When substitutional nitrogen on the carbon site (N_C) (site 1 of 2) in CGe2Si3 (Cm) (1 out of 6) is calculated with rev-vdW-DF2 (remark: doubtful: it includes the strain energy of another functional's geometry), the substitution energy is -1.43 eV.
When Cd2SSe (P3m1) is calculated with PBE, the a is 4.279 Å, the c-axis length is 6.987 Å, the mass density is 5.035 g/cm3, the average nearest-neighbor distance ⟨d_NN⟩ is 2.593 Å and the minimum atomic pair distance r_min is 2.565 Å.
We ran PBE on substitutional bismuth on the vanadium site (Bi_V) in CN2Nb2V (P-6m2) (1 out of 4) (remark: doubtful: it includes the strain energy of another functional's geometry) and found that its substitution energy is 6.98 eV.
We ran PBE on the neutral gallium vacancy (V_Ga) in Al3AsGaP3 (Pmm2) (32-atom supercell, referenced to the pure elements) and found that its E_f is 4.48 eV.
When a neutral S-on-Pt antisite (next to 6 S) in PtSTe (P-3m1) (24-atom cell, from the pure elements) is calculated with r²SCAN+D3(BJ), the E_f is 2.02 eV.
When a (001)-oriented surface of K (Im-3m) (film 13.0 angstroms in thickness) is calculated with r2SCAN, the calculated energy band gap is 0.00 eV. Experimentally, bulk K (Im-3m) has a band gap of 0 eV (a metal, no gap).
We ran GFN1-xTB (tight binding) on AlAs3Ga5P3 (Cm) and found that its polycrystalline P-wave velocity is 5.039 km/s, its polycrystalline shear wave velocity is 2.781 km/s and its Debye characteristic temperature from elastic data is 325.1 K.
When the (100) surface of Si3C (Pmn21) (6.7 Å film) is calculated with PW91 (remark: doubtful: it includes the strain energy of another functional's geometry), the surface energy per unit area is 1.30 J/m^2.
When a (11-20) film of BAlN2 (about 9 Å thick (on the ordered crystal's own axes)) is calculated with AM05 (remark: doubtful), the electron affinity (EA) is 3.15 eV.
We ran WC on a (11-20)-oriented surface of GaN (film 14.3 angstroms in thickness) and found that its valence band maximum below the vacuum level is 5.86 eV. In experiments on GaN (P63mc), the ionisation energy is 7.5 eV (p-type; sum of electron affinity and band gap).
When the neutral molybdenum vacancy (V_Mo) in Al5Mo (P6322) (48-atom simulation cell) is calculated with WC, the density of states within about 0.4 eV of the Fermi energy is 0.245 states/eV per atom.
We ran PBEsol on substitutional carbon on the nitrogen site (C_N) (next to 3 Mo and 3 Ta) in Mo3N4Ta (P-6m2) (6.25% C substitution) and found that its a is 2.863 Å, its c-axis length is 11.36 Å and its relative change in volume per atom is 0.375 %.
We ran r²SCAN+D3(BJ) on I4MgZn (P2/m) and found that its a is 6.848 Å, its b-axis lattice constant is 4.086 Å, its c-axis length is 7.105 Å, its mass density is 4.989 g/cm3, its average nearest-neighbor distance ⟨d_NN⟩ is 2.865 Å and its β (conventional cell) is 90.08 degrees.
We ran PBEsol on a (010)-oriented surface of Pb3Se2Te (P21/m) (film 8.8 angstroms in thickness) and found that its electron affinity (EA) is 3.85 eV.
When Co2Cu (P-3m1) is calculated with PBEsol, the a is 2.462 Å and the c-axis length is 24.42 Å.
We ran PBEsol on a 2D slab of Cl6NiTi (R3) (2-layer) and found that its electron affinity (EA) is 5.64 eV.